Simulation summary

cubic MnCoPtGe (space group F-43m)
functional: DFT (r2SCAN)
largest atomic magnetic moment: 3.84 Bohr magnetons
magnetization: 1.27 T
modulus of the electron spin polarization P(E_F): 100 %
energy gain of the FM state over the most stable alternative spin configuration: 162 meV per magnetic atom

monoclinic LiSrGaO3 (space group Cc)
functional: DFT (r2SCAN)
incompressibility: 64 GPa

tetragonal Rb6Al3H4F11 (space group P-42m)
functional: DFT (r2SCAN)
calculated band gap: 6.53 eV

monoclinic Cs4AsCl3 (space group P21)
functional: r2SCAN+rVV10
incompressibility: 14 GPa

CsRbCu2TiO4 (space group Ima2)
functional: r2SCAN+rVV10
volume: 18.0 Å3/atom

monoclinic Pt2GaGeSe8 (space group P2/m)
functional: DFT (r2SCAN)
volume: 21.9 Å3/atom

tetragonal Fe9GaGe2 (space group I4/mmm)
functional: DFT (r2SCAN)
density ρ: 8.18 g cm⁻³
energy relative to the most stable decomposition products: 52 meV atom⁻¹
cohesive energy per atom: 4.42 eV per atom
electronic density of states at the Fermi level N(E_F): 0.60 per eV per atom

tetragonal ZnP3Br2 (space group I-42d)
functional: hybrid DFT (HSE06)
calculated minimum direct band gap: 3.67 eV

hexagonal ordered W0.75Mo0.25Se2 (space group P-6m2)
functional: r2SCAN+rVV10
calculated band gap: 1.04 eV

cubic NaBiSe2 (space group Fd-3m)
functional: r2SCAN+rVV10
density ρ: 6.16 g cm⁻³
energy relative to the most stable decomposition products: -76 meV atom⁻¹
cohesive energy per atom: 3.12 eV per atom
measured: NaBiSe2 (NaCl type, disordered cations, Fm-3m): density 6.4 g/cm³ (powder, pycnometer)

trigonal TlBa6Ru4NbO18 (space group P-3m1)
functional: r2SCAN+rVV10
net spin moment: 0.00 μB per atom

tetragonal NiCu5Ge2 (space group P4/mmm)
functional: DFT (r2SCAN)
volume: 12.1 Å3/atom

Sc10Nb6C15 (space group Im-3m)
functional: DFT (r2SCAN)
shear modulus: 144 GPa
elastic modulus (E): 350 GPa

tetragonal PdZnAl4As4 (space group I-4)
functional: DFT (r2SCAN)
density ρ: 4.26 g cm⁻³
energy relative to the most stable decomposition products: 251 meV atom⁻¹
cohesive energy per atom: 3.51 eV per atom

ZrRuAs (space group P-62m)
functional: DFT (r2SCAN)
net spin moment: 0.00 μB per atom

CoSn2 (space group I4/mcm)
functional: DFT (r2SCAN)
shear modulus: 67 GPa
elastic modulus (E): 165 GPa

triclinic Gd8AuGa7O24 (space group P-1)
functional: DFT (r2SCAN)
remark: the magnetic order is undecided
largest atomic magnetic moment: 6.87 Bohr magnetons
magnetization: 0.00 T
energy gain of the FM state over the most stable alternative spin configuration: -2 meV per magnetic atom

Ca2VO3 (space group P-3m1)
functional: hybrid DFT (HSE06)
net spin moment: 0.00 μB per atom

tetragonal ordered Hg0.5Zn0.5BeTe2 (space group I-4)
functional: r2SCAN+rVV10
shear modulus: 28 GPa
elastic modulus (E): 72 GPa

A-Nd2O3
functional: the Hubbard-I limit (on PBEsol, with multiplets scaled to measurement)
valence of the f ion in the Hubbard-I limit: 3
Hubbard-I charge-transfer energy Δ_CT (filled bands → f shell): 5.5 eV

tetragonal Cs2K (space group P42/mnm)
functional: DFT (r2SCAN)
largest atomic magnetic moment: 0.07 Bohr magnetons
magnetization: 0.00 T
modulus of the electron spin polarization P(E_F): 0.00 %

akimotoite (MgSiO3)
functional: HSE06+D3
calculated minimum direct band gap: 8.61 eV
density ρ: 3.91 g cm⁻³
energy relative to the most stable decomposition products: 60 meV atom⁻¹
measured: density 3.8 g/cm³ (ilmenite, 298 K); MgSiO3 (enstatite, Pbca): band gap 8.8 eV (300 K, normal-incidence specular reflectance)

orthorhombic SrGe (space group P212121), temperature: 300
functional: DFT (r2SCAN)
r2SCAN-BTE phonon thermal conductivity at 300 K, maximised over all directions: 2.03 W/m-K
isotopically pure average lattice thermal conductivity at 300 K (r2SCAN, BTE): 1.66 W/m-K
proportion of heat-carrying phonon scattering due to four-phonon interactions in an r2SCAN BTE calculation at 300 K: 5.8 %
phonon MFP at 50% of cumulative κ_L at 300 K from the Boltzmann transport equation with r2SCAN: 19.4 nm
r2SCAN phonon thermal conductivity in the a direction at 300 K from Boltzmann transport theory: 1.16 W/m-K
phonon thermal conductivity along b at 300 K from r²SCAN Boltzmann transport calculations: 2.03 W/m-K

orthorhombic PdIn3 (space group Cmcm)
functional: DFT (r2SCAN)
E_form: -0.34 eV per atom